DFT results

1. rhombohedral B₂BaO₇Sb₂ (space group R32), mercury substituting for boron, 1 of 6 replaced: DSH (remark: doubtful) computed widest gap near the Fermi level 2.280 eV
2. tetragonal Ba₄CaF₁₀ (space group I4/m): PBEsol shear modulus (Hill average) 26.24 GPa, Young's modulus (Hill average) 69.37 GPa, elastic constant C11 102.4 GPa, elastic constant C12 45.26 GPa, elastic constant C13 46.23 GPa
3. RhPt2ZnO6 (space group Cmmm), N substituting for O (4-fold site), 1 in 18: PBEsol+DMFT largest lasting moment of a d shell in the paramagnet 0.102 μB, largest instantaneous moment of a d shell 1.172 μB
4. tetragonal MnPd₄ (space group I4/m), (001) slab, 7.8 Å slab: PBEsol (remark: not the ground state) magnetic moment 1.0 μB per atom
5. Li2AgAsSe2S2 (space group Fmm2): HSE06 volume 23 Å³ per atom
6. hexagonal Ga₃Nb₂Pt (space group P6₃/mmc), (101̄0) slab, 4.5 Å slab: HSE06 (remark: doubtful: it includes the strain energy of another functional's geometry) surface energy 1.9 J/m²
7. anatase (O₂Ti): PBEsol computed band gap 2.1 eV; vs observed: band gap = 3.23 eV (anatase)
8. monoclinic GaGe₇Ti₄ (space group C2), neutral vacancy on the titanium sublattice (next to 10 Ge), calculated in a cell of 48 atoms: HSE06 density of states within about 0.4 eV of the Fermi level 0.268 states/eV per atom
9. triclinic Mg₆NO₁₄W₃ (space group P1), long dopant–dopant distance: r²SCAN net spin moment of the cell 2 μB, largest spin moment on one atom 0.669 μB
10. tetragonal AuCo₂V₂ (space group P4/mbm), neutral vacancy on the gold sublattice, 30-atom supercell, elemental reference states: MACE-MPA-0 (machine-learned potential) formation energy 2.0 eV
11. Ba2LaNbO6 (space group C2/m), In substituting for Nb, 1 in 4: r²SCAN lattice constant a 10.57 Å, lattice constant b 6.109 Å, lattice constant c 6.188 Å, mean distance from the doped site to its 6 nearest neighbours 2.132 Å, change in volume per atom 0.934 %
12. orthorhombic RhSc₃ (space group Pnma): HSE06 density of states within about 0.4 eV of the Fermi level 0.670 states/eV per atom
13. trigonal MgP₂Zn₂ (space group P3̄m1), (112̄0) slab, 5.9 Å slab: r²SCAN ionization energy 5.1 eV
14. Rh2ZnGe (space group Fm-3m): r²SCAN lattice constant a 5.996 Å
15. Pd₂Sc₃Zn, (110)-cut slab, ~9 Å thick, outermost Pd replaced by Au: HSE06 work function 3.8 eV
16. rhombohedral BeTe₅Zn₄ (space group R3m): r²SCAN lattice constant a 4.263 Å, lattice constant c 52.24 Å
17. tetragonal BiPd₆Zr (space group P4/mmm), cadmium substituting for bismuth, 1 of 4 replaced: HSE06 substitution energy -1.0 eV
18. TiAu2 (space group I4/mmm), Y substituting for Ti, 1 in 9: SevenNet-l3i5 (machine-learned potential) substitution energy -0.8 eV
19. orthorhombic AuBa₂Cu (space group Amm2): r²SCAN density of states within about 0.4 eV of the Fermi level 0.703 states/eV per atom
20. KNa5P2 (space group P-6m2): SevenNet-0 (machine-learned potential) formation energy -0.3 eV per atom
21. orthorhombic Fe₃O₃Se₂Sr₂ (space group Pbam): r²SCAN density of states within about 0.4 eV of the Fermi level 0.272 states/eV per atom, spin polarisation near the Fermi level -85.84 %, largest spin moment on one atom 3.487 μB; vs observed: ordered moment = 3.3 μB (for Fe, 2 K, neutron powder diffraction)
22. tetragonal SrTe₃ (space group P4̄2₁m), (100) slab, 7.8 Å slab: PBEsol ionization energy 5.2 eV
23. tetragonal Cu₄Pt₃ (space group I4/mmm), (001) slab, 12.1 Å slab: MEAM (force field) surface energy 2.1 J/m²
24. orthorhombic Al₂BiLaO₆ (space group Imm2): DD-RSH-CAM computed widest gap near the Fermi level 5.688 eV, computed gap between filled and empty levels 5.688 eV